DFT results

Calculations on the (112̄0) face of Al₃As₂Sb (P3m1) (film thickness 8.3 Å) with LDA yield a computed band gap of 0.93 eV. Calculations on the (010) face of Al₃InN₄ (Cm) (film thickness 6.4 Å) with HSE06@PBE yield a computed band gap of 2.95 eV. Calculations on a free-standing 2D crystal of 3R graphite (C) (2-layer stack) with HSE03 yield a computed band gap of 0.00 eV. Experimentally, C (graphene, P6/mmm) has a band gap of 0.0 eV (monolayer). Calculations on the (100) face of CdBaAsF (P4/nmm) (film thickness 4.4 Å) with PBE0@PBE yield a computed band gap of 2.10 eV. Calculations on V₂ErGdO₈ (I4̄m2) with HSE06 yield a computed band gap of 0.00 eV. Calculations on Ge₂N₂O (Cmc2₁) with PBE+D3 yield a computed band gap of 2.55 eV. Calculations on the (110) face of LiAsSe₂ (C2/m) (film thickness 16.2 Å) with PBE yield a computed band gap of 0.27 eV. In experiments on bulk LiAsSe2 (Cc), the band gap is 1.11 eV (powder). With r²SCAN+D3(BJ), we obtain for the (110) face of CuP₂ (P2₁/c) (film thickness 10.6 Å) a computed band gap of 0.00 eV. Experiment gives bulk CuP2 (P21/c) a band gap of 1.51 eV (optical absorption edge at room temperature).